compound  symmetry  system  experiment  method  remark  result
TiMoGe  P4/nmm, #129  -  -  GGA-PBEsol  -  density of states within about 0.2 eV of the Fermi level 0.858 states/eV per atom
Y2Sc2AlN5  R3m, #160  -  -  CAM-B3LYP+SOC  -  calculated smallest direct gap 4.987 eV; shear modulus (Hill average) 122.0 GPa; Young's modulus (Hill average) 305.4 GPa; elastic constant C11 376.9 GPa; elastic constant C12 140.9 GPa; elastic constant C13 90.39 GPa
CSi3Ge4  R3m, #160  -  -  GGA-PBEsol  -  density of states within about 0.2 eV of the Fermi level 0.066 states/eV per atom
TiGeO4  I4_1/a, #88  at the lattice parameters of HfGeO4  -  HSE  -  calculated band gap 3.72 eV
SrPt2Au3  P6/mmm, #191  -  -  DFT-LDA  -  density of states within about 0.2 eV of the Fermi level 0.449 states/eV per atom
Mg3BN3  P4/mmm  -1.2% uniaxial strain along [001]  unstrained Mg3BN3 (P63/mmc): volume = 12.46 Å³/atom (diffraction)  r²SCAN  -  volume 10.6 Å³/atom
VSn  I4/mmm, #139  -  -  r²SCAN  -  resistivity from phonons at 300 K (in the basal plane) 40.18 μΩ cm; resistivity from phonons at 300 K (along c) 291.9 μΩ cm; electron-phonon coupling constant λ 0.565; electrons' mean free path at 300 K 2.838 nm
MgHg3Te4  P-43m, #215  -  -  HSE  doubtful: differences from other cells or methods may come from unequal k-meshes, smearings or other settings  calculated band gap 0.73 eV
RuPdZn2  P4/mmm, #123  -  -  PET-OMAD-S (machine-learned potential)  -  lowest optical phonon at the zone centre (negative if imaginary) 68.34 cm⁻¹
VNb2  I4/mmm  -  -  HISS  -  density of states within about 0.2 eV of the Fermi level 1.185 states/eV per atom; mean Fermi velocity 4.672 10⁵ m/s
Hg3TeS2  C2  on the lattice of Cd3TeS2  -  r²SCAN  -  lowest optical phonon at the zone centre (negative if imaginary) 26.20 cm⁻¹
In2Sb2S3Se3  R3m  -2% biaxial strain in the (0001) plane  -  rVV10  -  energy relative to the unstrained cell 6.527 meV/atom; mean in-plane stress, positive in tension -2.068 GPa
anhydrous copper nitroprusside (FeCuC5N6O)  -  +1.2% equibiaxial strain in (001)  -  HSE  -  net magnetic moment 0.07 μB/atom
BaCdO2  Pnma, #62  -  -  r²SCAN+D4  -  static dielectric constant 17.0
hexagonal lithium peroxide  -  +1.6% equibiaxial strain in (10-10)  -  r²SCAN  -  mean lattice thermal conductivity at 300 K 5.831 W/(m K); lattice thermal conductivity across the c axis at 300 K 6.224 W/(m K); lattice thermal conductivity along the c axis at 300 K 5.045 W/(m K); mean lattice thermal conductivity at 300 K with a single isotope of each element 5.888 W/(m K)
ScIn3Bi2O4  Amm2  -  -  GGA-PBEsol  doubtful: the cell and its end members may not have kept one structure  energy of mixing from Sc2BiO2 and In2BiO2 in the I4/mmm structure 7.585 meV/atom
ReMoS3Te  P3m1  -  -  optB88-vdW  -  density of states within about 0.2 eV of the Fermi level 0.429 states/eV per atom
Ga4AlSb5  Imm2, #44  +4.5% [001]/[010] shear strain  Al0.2Ga0.8Sb (alloy, F-43m): band gap = 0.94 eV (300 K, cast ingot, p-type 8.6e17 to 2.8e18 cm-3, optical)  SCAN  doubtful: the gap is so narrow that the bands may be crossed or inverted  calculated band gap 0.14 eV
Be2SrAs2  P-3m1, #164  -  -  GLLB-SC  -  hole mass (harmonic mean over directions) 0.258 m_e
ZrS3  P21/m  -  smallest direct gap = 2.57 eV (ZrSe3 type, single crystal, E perpendicular to b, optical absorption)  r²SCAN+D3(BJ)  -  calculated smallest direct gap 1.556 eV
HfAlC2  P4/mmm, #123  uniaxial strain ∥ [001]: -2.4%  -  SCAN  -  volume 11.1 Å³/atom
TaMo3CN  Imm2, #44  -  -  r²SCAN  -  lattice constant a 4.305 Å; lattice constant b 4.327 Å; lattice constant c 8.002 Å; density 11.03 g/cm³; mean distance to the nearest neighbour 2.092 Å
WZnAl2  I4/mmm, #139  -  -  DFT-LDA  -  density of states within about 0.2 eV of the Fermi level 0.083 states/eV per atom
YNi4Ge  Cmmm, #65  -  -  r²SCAN  -  formation energy -0.49 eV/atom